Computed values

Cs2Sr2PBi [P4mm], +1.5% biaxial strain in the (100) plane / mBJ / computed band gap 1.8 eV
MoTi2C2Si [P-6m2] / HSE / computed band gap 0.0 eV
WC-type niobium nitride [P-6m2], -2% uniaxial strain along [11-20] / r²SCAN / computed band gap 0.0 eV [expt.: unstrained NbN (δ, cubic, Fm-3m): band gap = 0 eV (a metal, no gap)]
TaCu3S2Te2 [Cmm2] / HSE / computed band gap 2.0 eV
Cu3Hg2Ti [P-3m1] / LDA / computed band gap 0.0 eV
ordered Ga0.5Al0.5N [R-3m], at 16 GPa / DD-RSH-CAM / computed band gap 4.9 eV
SbAs3O2S4 [Cm] / r2SCAN+D3(BJ) / computed band gap 1.5 eV
SnPbSeTe [Amm2] / mTASK / computed band gap 0.5 eV
KInCl3 [R3], +1% biaxial strain in the (0001) plane / HSEsol / computed band gap 3.0 eV
AsNO [Cc] / HSE / computed band gap 4.3 eV
NiIrBa2O6 [I4/mmm], on the lattice of Sr2IrNiO6 / HSE (remark: doubtful) / computed band gap 1.6 eV
RbYS2 [P63/mmc], +2.25% biaxial strain in the (10-10) plane / HSE / computed band gap 3.3 eV [expt.: RbYS2 (R-3m): band gap = 4.04 eV (doped, band edge in photoluminescence excitation)]